DFT results

crystal; space group; case; theory; remark; result; observed
ScInN2; P3m1; -; r²SCAN; -; "VRH shear modulus G 50.66 GPa; modulus of elasticity (Hill average) 135.9 GPa; elastic modulus C11 231.4 GPa; elastic modulus C12 124.8 GPa"; -
Fe3GaMn3P; P-4m2; -; GGA-PBEsol; -; "a-axis lattice constant 3.549 angstrom; lattice constant c 7.098 angstrom; density 8.041 g/cm3; mean NN distance 2.470 angstrom; mean P–neighbor distance (12 nearest neighbors) 2.476 angstrom"; -
CdO6SnTi2; R3; vanadium on the Sn site, substitution level 1/4; GGA-PBEsol; doubtful; maximum spin magnetic moment on a single atom 2.235 μ_B; -
ClPPbTa; P3m1; 2D sheet, N = 3 layers; PBE+D3(BJ); -; cleaving energy 0.37 J m⁻²; -
CN3Zr4; C2/m; -; GGA-PBEsol; -; V/N 12.1 Å^3/atom; -
N2SiZn; P21/c; -; HSE06@PBE; -; theoretical Eg 4.43 eV; -
BNi2; I4/mcm; -; r²SCAN; -; V/N 8.5 Å^3/atom; volume 8.82 Å³/atom (diffraction)
GaSb; Pa-3; (0 0 1) facet, 7.5 Å thick film; PET-OMat-S (machine-learned potential); -; surface energy σ 0.32 J m⁻²; -
Br2Cl3K5; R-3m; (11-20) facet, 6.8 Å thick film; AM05; -; electron affinity χ 0.75 eV; -
1T-CrTe2; P-3m1; sheet, 4 layers; r2SCAN+rVV10; -; net spin moment 0.87 μ_B/atom; -
Bi3SbTe6; -; neutral Te monovacancy (site 1 of 6) in a sheet, 20 atoms/cell; GGA-PBE; -; valence band maximum below the vacuum level 4.90 eV; -
As2In3Sb; P3m1; (11-20) facet, 6.6 Å thick film; GGA-PBEsol; -; theoretical Eg 0.29 eV; -
CoPd2Ni; R3m; -; WC; -; "average DOS within approximately ±0.4 eV of the Fermi level 1.303 states/eV per atom; spin polarization near the Fermi level -63.33 %; maximum spin magnetic moment on a single atom 1.951 μ_B"; -
Ga3Al2P5; R3m; (11-20) surface, 5.8 Å film; GGA-PBEsol; -; theoretical Eg 0.48 eV; -
MoSSe; -; Cl substituting for Se in a sheet, 14.3% Cl; LDA; -; "M_tot per cell 1 μ_B; maximum spin magnetic moment on a single atom 0.212 μ_B"; -
CuFe2Ni; P4/mmm; (1 1 0) facet, 3.6 Å thick film; GGA-PBE; -; surface energy σ 2.01 J m⁻²; -